| Formula | Symmetry | System | Theory | Remark | Result | experiment |
|---|---|---|---|---|---|---|
| Au$_{4}$Al$_{5}$Zn$_{3}$ | P$\bar{4}$2m | $\mathrm{Va_{Al}}^{0}$ (site 1 of 4), 24-atom host supercell, chemical potentials taken from the elemental phases | MACE-MPA-0 (machine-learned potential) | - | formation energy E$_{f}$ 1.5 eV | - |
| SnSi$_{5}$C$_{6}$ | Cm | $\mathrm{B_{Si}}$ (site 3 of 5), 1 of 10 replaced | DFT (PBE) | doubtful: it includes the strain energy of another functional's geometry | substitutional energy 2.1 eV | - |
| L10 PdNi | P4/mmm | (110) surface, 7.5 Å film | r2SCAN+rVV10 | - | net spin moment 0.6 μ_B/atom | - |
| h-ZrRuP | P-62m | (10-10) surface, 11.1 Å film | DFT (PBE) | - | near-Fermi-level density of states (DOS, window half-width ≈ 0.2 eV) 0.673 states/eV per atom | - |
| BaSeS$_{3}$ | P2$_{1}$/m | (001)-oriented surface, 6.8 Å thick film | PBE0@PBE | - | conduction band minimum below the vacuum level 3.0 eV | - |
| Cs2SnI6 | Fm-3m | (111) surface, 13.9 Å film | DFT (PBE) | - | calculated E$_{g}$^dir 0.486 eV | - |
| L21 ZrCo$_{2}$Sn | - | - | PET-OMat-S (machine-learned potential) | - | atomic volume 16 Å³ per atom | volume 15.13 Å³/atom (diffraction) |
| C40 CrSi$_{2}$ | - | $\mathrm{Va_{Cr}}^{0}$, 27-site supercell, μ_Cr at the Cr-rich limit | LAK | doubtful: it includes the strain energy of another functional's geometry | formation energy E$_{f}$ 2.6 eV | - |
| MgZr$_{2}$O$_{5}$ | Cmcm | - | HSE06@PBE | - | calculated bandgap 6.4 eV | - |
| Ga4AlP2As3 | R3m | - | DFT (PBEsol) | - | hole eff. mass (directional harmonic avg.) 0.158 m_e | - |
| 1T-HfSe$_{2}$ | - | isolated sheet, 1-layer | r2SCAN+rVV10 | - | formation enthalpy -1.5 eV per atom | - |
| GeBi$_{2}$Sb$_{2}$Te$_{7}$ | P3m1 | $\mathrm{Sn_{Sb}}$ (site 1 of 2), 1 of 6 replaced | DFT (LDA) | doubtful: it includes the strain energy of another functional's geometry | substitutional energy -0.1 eV | - |